With PBE, we obtain for PtNiGe2 (platinum nickel germanide) (space group Pmc2_1) a V/N of 15 Å3/atom. Calculations on wurtzite MgS with LDA yield a computed band gap of 3.3 eV. Calculations on AlInO3 (aluminum indium oxide) (space group R32) with PBE yield an effective mass of electrons of 0.27 m0. With EAM (force field), we obtain for intermetallic ZrTa2 (space group I4/mmm) (+3% uniaxial strain along [001], other dimensions held) a lowest optical phonon frequency at Γ (imaginary shown as negative) of 116.3 cm⁻¹. Calculations on intermetallic FeCoNi2 (space group Cmmm) (on the lattice of FeCoPt2) with rSCAN yield a computed band gap of 0.0 eV. With PET-OMat-S+D3(BJ) (machine-learned potential), we obtain for TaNbV2O10 (tantalum niobium vanadium oxide) (space group Pm) a V/N of 13 Å3/atom. Calculations on HgZnS2 (mercury zinc sulfide) (space group P3m1) with LDA yield an effective mass of electrons of 0.08 m0. With LDA, we obtain for hexagonal Ge2Sb2Te5 (space group P-3m1) (-1.6% biaxial strain in the (0001) plane) a computed band gap of 0.4 eV. As measured, unstrained Ge2Sb2Te5 (hexagonal, P-3m1) has an optical gap of 0.5 eV. With r2SCAN, we obtain for hexagonal LaBr3 (remark: doubtful) a computed band gap of 3.6 eV. Experiment gives it a band gap of 5.9 eV. With PBE, we obtain for Hf3Co2Si3 (hafnium cobalt silicide) (space group Cmcm) (+2% biaxial strain in the (001) plane) (remark: doubtful) an energy relative to the unstrained structure of 12.71 meV atom⁻¹. Calculations on Ti7V (space group P-6m2) (+2% biaxial strain in the (0001) plane) with GFN1-xTB (tight binding) yield an energy relative to the unstrained structure of 12.85 meV atom⁻¹ and a mean biaxial stress (tension positive) of 4.971 GPa. Calculations on intermetallic Fe4CoNi (space group Pm) (+4.5% shear strain between [100] and [010]) with PBEsol yield a ⟨d_NN⟩ of 2.396 Å, a shortest Ni nearest-neighbour distance of 2.415 Å and a longest center-to-vertex distance in the Ni coordination polyhedron of 2.873 Å. With r2SCAN, we obtain for Ti3Nb2N5 (titanium niobium nitride) (space group Immm) (+2% biaxial strain in the (001) plane) a longest center-to-vertex distance in the N coordination polyhedron of 2.215 Å and an out-of-plane strain ε_⊥ for the (001) orientation of -1.560 %. Calculations on Y2GaN3 (yttrium gallium nitride) (space group P3m1) with SevenNet-l3i5 (machine-learned potential) yield a V/N of 16 Å3/atom. With PBE, we obtain for HfZrO4 (hafnium zirconium oxide) (space group Pc) (+2% uniaxial strain along [010], other dimensions held) a ⟨d_NN⟩ of 2.090 Å, a shortest Zr nearest-neighbour distance of 2.051 Å and a longest center-to-vertex distance in the Zr coordination polyhedron of 2.331 Å. With PBEsol, we obtain for PbGe3Se8 (space group Cmmm) a lowest optical phonon frequency at Γ (imaginary shown as negative) of -93.28 cm⁻¹. With LDA, we obtain for TaSTe (space group P-6m2) (remark: doubtful: it includes the strain energy of another functional's geometry) a ΔE_f of -0.7 eV/atom. With PBEsol, we obtain for LaAuAl3 (space group I4mm) an a-axis lattice constant of 4.339 Å, a lattice parameter c of 10.85 Å, a volumetric mass density of 6.774 g/cc, a ⟨d_NN⟩ of 2.656 Å, a shortest La nearest-neighbour distance of 3.225 Å and a longest center-to-vertex distance in the La coordination polyhedron of 3.935 Å. As measured, it has a = 4.366 Å (295 K). With PBE, we obtain for SnGe (space group Imm2) an average DOS within approximately ±0.2 eV of the Fermi level of 0.087 states/eV per atom. With mBJ, we obtain for SrCaSn2O6 (strontium calcium tin oxide) (space group P4/mmm) (on the lattice of SrPbSn2O6) a computed band gap of 3.1 eV. With PW91, we obtain for GaAlO3 (gallium aluminum oxide) (space group R3c) (+1% biaxial strain in the (0001) plane, other dimensions held) a reciprocal of the direction-averaged inverse hole effective mass of 1.553 m0. With PBEsol, we obtain for Na2RbBiI6 (sodium rubidium bismuth iodide) (space group Fm-3m) an effective mass of electrons of 0.48 m0. With r2SCAN, we obtain for ZrNbCN (space group P4/mmm) a ΔE_f of -1.3 eV/atom. Calculations on Y3GaN4 (yttrium gallium nitride) (space group P3m1) (at 8 GPa) with GW (G₀W₀@PBE) yield a computed direct band gap of 1.435 eV.